Sr₈V₄O₁₇ (Imm2, No. 44)
functional: PBE+U
net magnetic moment: 0.07 μB/atom

YVO3 (Pm-3m)
functional: DFT-r2SCAN
remark: not the ground state
net magnetic moment: 0.40 μB/atom

Fe₇Co₄Ni₃ (P4/mmm, No. 123), -2.25% uniaxial strain along [001]
functional: DFT-PBE
net magnetic moment: 1.97 μB/atom

CoPtAl₂ (P3m1, No. 156)
functional: DFT (LDA)
net magnetic moment: 0.26 μB/atom

Cr₂ZrO₅ (Cmcm, No. 63)
functional: PBE+U
net magnetic moment: 0.75 μB/atom

BaTi3O6 (R32)
functional: DFT-PBEsol
net magnetic moment: 0.20 μB/atom

SrCaDySbO₆ (F4̄3m, No. 216)
functional: DFT-r2SCAN
net magnetic moment: 0.50 μB/atom

tetrairon mononitride (Pm3̄m, No. 221), on the lattice of V4N
functional: revTPSS
net magnetic moment: 2.12 μB/atom
measured: unstrained Fe4N (cubic, Pm-3m): saturation moment per atom = 1.78 μB (low temperature)

NaMnVF6 (P42nm), +1% biaxial strain in the (001) plane
functional: HSEsol
net magnetic moment: 0.78 μB/atom

MnFeB₂ (P2₁/m, No. 11), +1% biaxial strain in the (001) plane
functional: LAK
net magnetic moment: 1.11 μB/atom
measured: unstrained MnFeB2 (alloy, Pnma): saturation moment per atom = 0.6816 μB (magnetometry)

L12 Ni3Fe (Pm-3m)
functional: DFT (LDA)
net magnetic moment: 1.17 μB/atom
measured: saturation moment per atom = 1.183 μB (magnetic induction)

MnFe2Pt4Ni5 (Pmm2), +1.5% uniaxial strain along [100]
functional: DFT-PBEsol
net magnetic moment: 1.18 μB/atom

CrZrCN (R3m, No. 160), -1.5% biaxial strain in the (0001) plane
functional: r²SCAN+rVV10
remark: not the ground state
net magnetic moment: 0.67 μB/atom

Ni₂OSBr₂ (Pmm2, No. 25)
functional: revTPSS
net magnetic moment: 0.09 μB/atom

alpha-MnTe (P63/mmc), on the lattice of CrTe
functional: DFT-PBE
net magnetic moment: 2.11 μB/atom

A-site-ordered perovskite calcium copper titanium oxide, -0.75% biaxial strain in the (111) plane
functional: DFT-PBEsol
net magnetic moment: 0.15 μB/atom

Li₄CoTeO₆ (C2, No. 5)
functional: PBE+U
net magnetic moment: 0.25 μB/atom

cobalt monogermanide (Pm3̄m, No. 221), on the lattice of RuGe
functional: DFT-PBE
net magnetic moment: 0.45 μB/atom

Cr₂MnAs₃ (P3̄m1, No. 164)
functional: DFT-PBE
net magnetic moment: 1.18 μB/atom

Li₂NiF₅ (C2/c, No. 15)
functional: PBE+U
net magnetic moment: 0.00 μB/atom

HfVO₄ (P4/mmm, No. 123)
functional: DFT-PBEsol
net magnetic moment: 0.17 μB/atom

Cu₂SeSO₈ (Amm2, No. 38)
functional: DFT-PBE
net magnetic moment: 0.17 μB/atom

ordered Ba₀.₅Ca₀.₅MnBi₂ (P4mm, No. 99), +2% biaxial strain in the (100) plane, other dimensions held
functional: DFT-PBEsol
remark: not the ground state
net magnetic moment: 0.99 μB/atom

LiNbO3-type NiPbO₃
functional: DFT-r2SCAN
net magnetic moment: 0.00 μB/atom

Mn3SnC (Pm-3m), -1% biaxial strain in the (001) plane
functional: DFT-PBE
net magnetic moment: 0.62 μB/atom
measured: unstrained Mn3SnC (cubic antiperovskite, Pm-3m): saturation moment per atom = 0.234 μB (powder, 5 K, SQUID magnetization)

RuIr (Pm3̄m, No. 221)
functional: DFT (LDA)
net magnetic moment: 0.00 μB/atom

Eu2Cd2As3 (C2/m)
functional: PBE+U
net magnetic moment: 2.00 μB/atom

Ca₂FeTaO₆ (P4/mmm, No. 123)
functional: DFT-HSE06
remark: doubtful
net magnetic moment: 0.50 μB/atom

monoclinic copper difluoride, -4.5% uniaxial strain along [001]
functional: DFT-PBE
remark: not the ground state; doubtful
net magnetic moment: 0.33 μB/atom

Cs₂K₂Mn₃O₆ (C2/m, No. 12)
functional: PBE+U
net magnetic moment: 0.00 μB/atom

EuGeN₂ (P3m1, No. 156), +2% biaxial strain in the (0001) plane
functional: DFT-PBEsol
net magnetic moment: 1.67 μB/atom

MnSnSe3 (R3), spins ferromagnetic
functional: RPBE
net magnetic moment: 0.70 μB/atom